DFT results

We ran HSE06@PBE on BaCaZr2O6 (space group Imm2) and found that its calculated band gap is 5.61 eV.

When MgAgInSn (space group F-43m) is calculated with GGA-PBEsol, the density of states within about 0.2 eV of the Fermi level is 0.367 states/eV per atom and the mean Fermi velocity is 8.837 10⁵ m/s.

When CoPdGeSi (space group Pmm2) is calculated with PET-OMat-S (machine-learned potential) (remark: without LO-TO splitting), the top optical phonon is 345 cm-1.

We ran optB88-vdW on AgCu2Sn (space group Amm2) (under biaxial strain of +1.5% in the (100) plane, other dimensions fixed) and found that its calculated band gap is 0.00 eV.

When C36 TiCo2 (space group P63/mmc) (+2% uniaxial strain along [0001]) is calculated with GGA-PBEsol, the net moment is 0.17 μB/atom.

Experimentally, RbSn2P3O12 (R-3) has a volume of 13.39 Å³/atom (293 K, diffraction). We ran r²SCAN on NASICON-type RbSn2P3O12 and found that its volume is 13.4 Å³/atom.

When ordered Sc0.25Al0.75N (space group Cm) (biaxial ε∥ = +1%, (100) plane) is calculated with r²SCAN, the lattice constant a is 20.76 Å, the lattice constant b is 3.235 Å, the lattice constant c is 5.665 Å, the density is 3.299 g/cm³, the mean distance to the nearest neighbour is 1.910 Å and the shortest distance from N to its first shell of neighbours is 1.842 Å.

When YTi2Sn2Sb (space group P4mm) (at 2 GPa) is calculated with LDA, the density of states within about 0.2 eV of the Fermi level is 0.912 states/eV per atom.